Formula; Symmetry; Method; E_form [eV atom⁻¹]; measured
Cd₂SbSe₂I₃; R3m; DFT-r2SCAN; -0.57; -
Ba3Ge2C6H3; R3m; DFT-PBEsol; -0.35; -
Be₃Pt₂Dy; P6/mmm; DFT-r2SCAN; -0.78; -
PdPrSb₂; P4/nmm; r²SCAN+rVV10; -0.95; -
BaKP; F-43m; r²SCAN+rVV10; -0.88; -
GdRbS₂; R-3m; r²SCAN+rVV10; -2.14; -
Sc2Cr3O12; P213; DFT-r2SCAN; -2.41; -
WOBrCl; C2/m; r²SCAN+rVV10; -1.35; -
In₆Ba; Cmmm; DFT-PBEsol; -0.23; -
Cd2ScAsO6; R-3; DFT-HSE06; -1.82; -
Lu2O(CO3)2; P42/m; DFT-r2SCAN; -2.53; -
Ni3CdTlS2; R-3m; DFT-PBEsol; -0.36; -
SrTeO₃; P2₁/m; DFT-r2SCAN; -2.08; -
Ruddlesden–Popper Zr₂Ba₃O₇; -; DFT-r2SCAN; -3.47; -
Ag₂Ca; I4/mmm; DFT-r2SCAN; -0.21; Ag2Ca (Imma): formation enthalpy = -72 kJ/mol (by solution calorimetry)
Ta₂MgK₂O₇; R-3m; DFT-HSE06; -2.57; -